Computed values

Q: What does DFT-r2SCAN give for Pd3Al5 in R-3m, rhombohedral?
A: The V/N is 16.4 Å^3/atom.

Q: What does DFT-r2SCAN give for Y3Sc7O14 in P1, triclinic?
A: The V/N is 11.6 Å^3/atom.

When Ag7PSe6 (P213) is measured, the volume is 22.32 Å³/atom (293 K, diffraction).
Q: What does DFT-r2SCAN give for Ag7PSe6 in P2_13, cubic?
A: The V/N is 22.7 Å^3/atom.

Task: estimate the DFT-r2SCAN result for Mn2Cu2Sn3 in Pnma.
Answer: V/N 18.1 Å^3/atom